DFT results

Within PBEsol, ordered Sn0.0625Si0.4375Ge0.5 in Pm, monoclinic (-2% biaxial strain in the (100) plane) is found to have a lattice constant a of 6.943 Å, a lattice constant b of 3.888 Å, a lattice constant c of 12.89 Å, a density of 4.335 g/cm³, a mean distance to the nearest neighbour of 2.379 Å and a shortest distance from Si to its first shell of neighbours of 2.338 Å.
VBrCl in Cm (at 0.5 GPa) was studied in PBE+D3(BJ), where its lattice constant a equals 6.015 Å, its lattice constant b equals 3.664 Å, its lattice constant c equals 5.935 Å, its density equals 4.224 g/cm³, its mean distance to the nearest neighbour equals 2.504 Å and its shortest distance from Cl to its first shell of neighbours equals 2.469 Å.
MoSe4Te4W3 in Pmm2, orthorhombic (+3% biaxial strain in the (010) plane) was studied in PBE+D3(BJ), where its lattice constant a equals 3.496 Å, its lattice constant b equals 13.21 Å, its lattice constant c equals 6.040 Å, its density equals 8.772 g/cm³, its mean distance to the nearest neighbour equals 2.612 Å and its shortest distance from Mo to its first shell of neighbours equals 2.567 Å.
Co3NiRuSi10 in Imm2, orthorhombic (+2% biaxial strain in the (001) plane) was studied in r²SCAN, where its lattice constant a equals 3.852 Å, its lattice constant b equals 5.554 Å, its lattice constant c equals 18.59 Å, its density equals 5.154 g/cm³, its mean distance to the nearest neighbour equals 2.315 Å and its shortest distance from Co to its first shell of neighbours equals 2.297 Å.
N2SiZn in P3m1, trigonal was studied in PBE, where its lattice constant a equals 3.073 Å, its lattice constant c equals 5.271 Å, its density equals 4.681 g/cm³, its mean distance to the nearest neighbour equals 1.792 Å, its shortest distance from Zn to its first shell of neighbours equals 1.958 Å and its longest distance from Zn to its first shell of neighbours equals 2.125 Å.
Within r2SCAN+D3(BJ), Al2B3GaN6 in P-6m2, hexagonal is found to have a lattice constant a of 2.877 Å, a lattice constant c of 20.88 Å, a density of 2.663 g/cm³ and a mean distance to the nearest neighbour of 1.661 Å.
When unstrained F4K2Mn (K2NiF4 type, I4/mmm) is measured, a = 4.174, c = 13.272 Å and the density is 3 g/cm³ (pycnometry). Within PBEsol, F4K2Mn in I4/mmm, tetragonal (+0.75% uniaxial strain along [110]) is found to have a lattice constant a of 4.184 Å, a lattice constant c of 13.09 Å, a density of 3.031 g/cm³, a mean distance to the nearest neighbour of 2.225 Å, a shortest distance from Mn to its first shell of neighbours of 2.092 Å and a longest distance from Mn to its first shell of neighbours of 2.093 Å.
ordered CoGe0.125Si0.875 in R3, rhombohedral was studied in PBEsol, where its lattice constant a equals 6.229 Å, its lattice constant c equals 15.31 Å, its density equals 7.171 g/cm³, its mean distance to the nearest neighbour equals 2.300 Å, its shortest distance from Ge to its first shell of neighbours equals 2.336 Å and its longest distance from Ge to its first shell of neighbours equals 2.743 Å.
Mg2CrAs2O9 in Iba2 was studied in PBE+U, where its lattice constant a equals 9.192 Å, its lattice constant b equals 9.202 Å and its lattice constant c equals 9.725 Å.
When CoGe (P213) is measured, a = 4.637 Å (FeSi type (B20)). When CoGe (Ni3Sn4 type, C2/m) is measured, the density is 8.24 g/cm³ (pycnometric). FeSi-type CoGe was studied in PBEsol, where its lattice constant a equals 4.575 Å, its density equals 9.123 g/cm³, its mean distance to the nearest neighbour equals 2.366 Å and its shortest distance from Co to another atom equals 2.366 Å.
Al2In4N5P in Cm, monoclinic was studied in PBEsol, where its lattice constant a equals 18.30 Å, its lattice constant b equals 3.411 Å, its lattice constant c equals 5.778 Å, its density equals 5.657 g/cm³, its mean distance to the nearest neighbour equals 2.070 Å and its β of the conventional cell equals 91.78 °.
Within PBEsol, CrMo3N4 in P-3m1, trigonal (+1.6% uniaxial strain along [1-100]) is found to have a lattice constant a of 2.829 Å, a lattice constant c of 10.96 Å, a density of 8.740 g/cm³, a mean distance to the nearest neighbour of 2.109 Å, a shortest distance from N to its first shell of neighbours of 2.032 Å and a longest distance from N to its first shell of neighbours of 2.160 Å.
Within PBE, BiGeMg10 in C2, monoclinic is found to have a lattice constant a of 10.99 Å, a lattice constant b of 5.488 Å, a lattice constant c of 9.567 Å, a density of 3.171 g/cm³, a mean distance to the nearest neighbour of 3.088 Å and a β of the conventional cell of 107.9 °.
Experimentally, RuZr (Pm-3m) at ambient pressure has a = 3.253 Å (diffraction). Within PBEsol, B2 RuZr (at 8 GPa) is found to have a lattice constant a of 3.192 Å, a density of 9.813 g/cm³, a mean distance to the nearest neighbour of 2.765 Å, a shortest distance from Ru to its first shell of neighbours of 2.765 Å, a longest distance from Ru to its first shell of neighbours of 2.765 Å and a change in volume of -3.645 %.
When unstrained Hf0.5Ti0.5O2 (Pbcn) is measured, the density is 7.21 g/cm³. Within PBEsol, ordered Hf0.5Ti0.5O2 in P21/c, monoclinic (-2% uniaxial strain along [100]) is found to have a lattice constant a of 5.486 Å, a lattice constant b of 4.789 Å, a lattice constant c of 5.579 Å, a density of 7.116 g/cm³, a mean distance to the nearest neighbour of 1.965 Å and a shortest distance from O to its first shell of neighbours of 1.929 Å.
Within PBE, a sheet of InSbSeTe2 is found to have a lattice constant a of 4.197 Å, a lattice constant b of 7.355 Å, a mean distance to the nearest neighbour of 2.882 Å and a height between the outermost atoms of 6.933 Å.
CrNiSb in P-62m, hexagonal was studied in PBEsol, where its lattice constant a equals 6.445 Å, its lattice constant c equals 3.876 Å, its density equals 8.305 g/cm³, its mean distance to the nearest neighbour equals 2.551 Å, its shortest distance from Sb to its first shell of neighbours equals 2.473 Å and its longest distance from Sb to its first shell of neighbours equals 2.738 Å.
Within PBEsol, Ca4OPSb in I4mm, tetragonal (+0.8% biaxial strain in the (001) plane) is found to have a lattice constant a of 4.563 Å, a lattice constant c of 15.79 Å, a density of 3.324 g/cm³, a mean distance to the nearest neighbour of 2.572 Å, a shortest distance from P to its first shell of neighbours of 2.866 Å and a longest distance from P to its first shell of neighbours of 3.264 Å.
MnGeS2 in C2/m was studied in PBE, where its lattice constant a equals 6.474 Å, its lattice constant b equals 3.735 Å, its lattice constant c equals 6.535 Å, its density equals 4.275 g/cm³, its mean distance to the nearest neighbour equals 2.616 Å and its β of the conventional cell equals 109.5 °.
Experiment gives F3KNi (cubic perovskite, Pm-3m) at ambient pressure a density of 3.986 g/cm³ (298 K, X-ray density). F3KNi in P4/mmm, tetragonal (at 1.5 GPa) was studied in r²SCAN, where its lattice constant a equals 3.987 Å, its lattice constant c equals 3.969 Å, its density equals 4.074 g/cm³, its mean distance to the nearest neighbour equals 2.154 Å and its mean distance from the Ni site to its 6 nearest neighbours equals 1.991 Å.
Measurements on Ta4Co2C (Fd-3m) find a = 11.59 Å (eta (filled Ti2Ni type)). Within PBE, Ta4Co2C in Fd-3m is found to have a lattice constant a of 11.66 Å.
BiCoO3 in P4mm (at 6 GPa) was studied in PBEsol, where its lattice constant a equals 3.669 Å, its lattice constant c equals 3.963 Å, its density equals 9.832 g/cm³ and its mean distance to the nearest neighbour equals 1.945 Å.
Within rev-vdW-DF2, ordered Sn0.5Ge0.5O in P4/nmm, tetragonal (-0.75% biaxial strain in the (001) plane) is found to have a lattice constant a of 3.701 Å, a lattice constant c of 9.265 Å, a density of 5.844 g/cm³, a mean distance to the nearest neighbour of 2.157 Å, a shortest distance from O to its first shell of neighbours of 2.103 Å and a longest distance from O to its first shell of neighbours of 2.211 Å.
CrNbO10S2 in P4, tetragonal was studied in PBEsol, where its lattice constant a equals 6.439 Å, its lattice constant c equals 3.824 Å, its density equals 3.866 g/cm³, its mean distance to the nearest neighbour equals 1.580 Å, its shortest distance from Nb to its first shell of neighbours equals 1.907 Å and its longest distance from Nb to its first shell of neighbours equals 2.025 Å.
In experiments on unstrained Ag (Fm-3m), the density is 10.492 g/cm³ (293 K, annealed). In experiments on unstrained Ag (P63/mmc), a = 2.93, c = 4.79 Å (diffraction). Within LDA, hcp Ag in P63/mmc (-3% biaxial strain in the (0001) plane) is found to have a lattice constant a of 2.749 Å, a lattice constant c of 4.765 Å, a density of 11.49 g/cm³, a mean distance to the nearest neighbour of 2.749 Å, a shortest distance from Ag to its first shell of neighbours of 2.749 Å and a longest distance from Ag to its first shell of neighbours of 2.863 Å.
CsNaF2 in R-3m (+1% biaxial strain in the (0001) plane) was studied in PBE, where its lattice constant a equals 3.844 Å, its lattice constant c equals 19.10 Å, its density equals 3.951 g/cm³, its mean distance to the nearest neighbour equals 2.644 Å, its shortest distance from Cs to its first shell of neighbours equals 2.950 Å and its longest distance from Cs to its first shell of neighbours equals 2.950 Å.
Within PBE, HfZr2CN2 in P3m1 is found to have a lattice constant a of 3.265 Å, a lattice constant c of 7.992 Å, a density of 9.022 g/cm³ and a mean distance to the nearest neighbour of 2.293 Å.
AsBrMnNi in P3m1, trigonal (at 12 GPa) was studied in PBEsol, where its lattice constant a equals 3.384 Å, its lattice constant c equals 5.931 Å, its density equals 7.578 g/cm³, its mean distance to the nearest neighbour equals 2.387 Å, its shortest distance from Ni to its first shell of neighbours equals 2.299 Å and its longest distance from Ni to its first shell of neighbours equals 2.583 Å.
In experiments on O2Si (P6222), a = 5.02, c = 5.48 Å (β-quartz, single crystal, high-temperature phase, stable above 573 C) and the density is 2.52 g/cm³ (α-quartz (high-temperature form)). Within r²SCAN, high quartz (O2Si) is found to have a lattice constant a of 5.062 Å, a lattice constant c of 5.544 Å, a density of 2.433 g/cm³, a mean distance to the nearest neighbour of 1.609 Å, a shortest distance from Si to its first shell of neighbours of 1.609 Å and a longest distance from Si to its first shell of neighbours of 1.609 Å.
When Bi8Te9 (R-3m) is measured, a = 4.425 Å (powder XRD). Bi8Te9 in R-3m, rhombohedral was studied in PBE+D3(BJ), where its lattice constant a equals 4.412 Å, its lattice constant c equals 102.0 Å, its density equals 8.170 g/cm³ and its mean distance to the nearest neighbour equals 3.102 Å.
Measurements on unstrained BiSe (P-3m1) find a = 5.99 Å (298 K). Measurements on unstrained BiSe (nevskite, P-3m1) find a density of 8.31 g/cm³. Within PBE+D3(BJ), nevskite (BiSe) (-4.5% biaxial strain in the (0001) plane) is found to have a lattice constant a of 4.031 Å, a lattice constant c of 23.96 Å, a density of 8.509 g/cm³, a mean distance to the nearest neighbour of 2.904 Å, a shortest distance from Se to its first shell of neighbours of 2.836 Å and a longest distance from Se to its first shell of neighbours of 3.058 Å.
BiGeS4Sb in I-4m2, tetragonal was studied in PBEsol, where its lattice constant a equals 5.483 Å, its lattice constant c equals 10.75 Å, its density equals 5.462 g/cm³, its mean distance to the nearest neighbour equals 2.705 Å, its shortest distance from Bi to its first shell of neighbours equals 2.741 Å and its longest distance from Bi to its first shell of neighbours equals 2.775 Å.